First-principles data

When monoclinic C5Nb6 [C2/m] (ε_biax = +3% in the (010) plane) is calculated with PET-OMat-S (machine-learned potential), the volume is 12.9 Å³ per atom. In the lab, unstrained C5Nb6 (C2/m) shows a volume of 12.00 Å³/atom (diffraction).
When ordered In0.5Ga0.5P0.5Sb0.5 [P3m1] (pressure: 6 GPa) is calculated with HSE06+D3(BJ), the theoretical smallest valence-to-conduction band gap at the same k-point is 0.979 eV.
When La3Ni4Si4 [Immm] (-0.5% biaxial strain in the (001) plane) is calculated with PBEsol, the density of states N(E) averaged over approximately EF ± 0.4 eV is 0.795 states/eV per atom, the energy relative to the unstrained structure is 0.508 meV per atom and the mean in-plane stress (negative in compression) is -0.743 GPa.
When Rb2SnI6 [Fm-3m] is calculated with LDA (remark: doubtful: it includes the strain energy of another functional's geometry), the formation energy from the elements is -1.17 eV/atom.
We ran PBEsol on ordered SbTe0.5Se0.5 [R-3m] and found that its density of states N(E) averaged over approximately EF ± 0.2 eV is 0.536 states/eV per atom.
We ran r2SCAN on a sheet of GeSb2Te4 and found that its theoretical smallest valence-to-conduction band gap at the same k-point is 0.932 eV.
We ran PBE+D3(BJ) on ordered In0.5Ga0.5S0.25Se0.75 [P3m1] (ε_biax = -1% in the (0001) plane) and found that its CBM effective mass is 0.12 m_0.
We ran PBEsol on ReS2Se2Ti [P3m1] (in the SnReS2Se2 lattice) and found that its density of states N(E) averaged over approximately EF ± 0.2 eV is 0.688 states/eV per atom, its spin polarization P close to the Fermi level is 19.06 % and its highest spin moment of any atom is 0.178 Bohr magnetons.
We ran PBE on ordered MnTe0.5Se0.5 [P3m1] (remark: doubtful) and found that its density of states N(E) averaged over approximately EF ± 0.2 eV is 0.415 states/eV per atom and its spin polarization P close to the Fermi level is -49.70 %.
When Ca4CTeI2 [C2/m] is calculated with r2SCAN, the theoretical energy band gap is 1.14 eV.
When ordered YSc0.5In0.5N2 [P2/m] is calculated with PET-MAD-S 1.6 (machine-learned potential), the volume is 13.3 Å³ per atom.
We ran PET-OMat-S (machine-learned potential) on AlCNTi [P4/mmm] and found that its isotropic shear modulus μ (Hill approximation) is 144.5 GPa, its aggregate Young's modulus Y (VRH) is 362.1 GPa, its elastic stiffness c11 is 476.4 GPa, its elastic stiffness c12 is 123.2 GPa, its elastic stiffness c13 is 159.8 GPa and its elastic stiffness c33 is 365.1 GPa.
We ran r2SCAN on FeLaO4Zn [R3m] and found that its highest spin moment of any atom is 4.038 Bohr magnetons.
When In4AlP2Sb3 [R3m] is calculated with PET-OMAD-S+D3(BJ) (machine-learned potential), the bulk modulus B is 54 GPa.
When AgCu2Ga [P4/mmm] (+1% biaxial strain in the (001) plane) is calculated with r²SCAN+D4, the density of states N(E) averaged over approximately EF ± 0.2 eV is 0.254 states/eV per atom and the average electron speed at the Fermi level is 11.05 10⁵ m/s.
We ran PET-OMat-S (machine-learned potential) on MgSn3 [P63/mmc] and found that its volume is 26.1 Å³ per atom.
When CuInSe2 [R3m] (uniaxial [11-20] strain of -1%) is calculated with PET-OMat-S (machine-learned potential), the energy relative to the unstrained structure is 0.483 meV per atom and the stress along the uniaxial loading direction (positive for tension) is -0.602 GPa.
When O6SbSn2V [Amm2] is calculated with PET-OMat-S (machine-learned potential) (remark: without LO-TO splitting), the ω_max(Γ) is 796 1/cm.
When Ga3Mg2O8Sc [Cm] (ε_biax = -0.75% in the (001) plane) is calculated with PBE, the theoretical smallest valence-to-conduction band gap at the same k-point is 2.560 eV.
When CdHgSn2S4 [P3m1] is calculated with PET-OMat-S (machine-learned potential) (remark: doubtful: it relaxed to a cell whose proportions differ from the given one's by over 8%), the isotropic shear modulus μ (Hill approximation) is 6.30 GPa, the aggregate Young's modulus Y (VRH) is 17.59 GPa, the elastic stiffness c11 is 54.72 GPa, the elastic stiffness c12 is 47.45 GPa, the elastic stiffness c13 is 15.93 GPa and the elastic stiffness c33 is 25.80 GPa.
When zinc-blende InAs [F-43m] (-2% biaxial strain in the (001) plane) is calculated with HSE06, the theoretical energy band gap is 0.47 eV. Experimentally, unstrained InAs (F-43m) has a band gap of 0.36 eV.
When Lu3PbS4 [Pm-3m] is calculated with SevenNet-0 (machine-learned potential), the volume is 21.5 Å³ per atom.
When InN3Sc2 [P-3m1] (ε_biax = +2% in the (0001) plane) is calculated with LDA, the static dielectric constant is 50.9.
When Heusler LiNi2Sn (under biaxial strain of +2% in the (110) plane, other dimensions fixed) is calculated with PBE, the mean nearest-neighbour distance is 2.615 Å, the min. Ni–1NN distance is 2.611 Å and the maximum distance from Ni to its first-shell neighbors is 2.663 Å.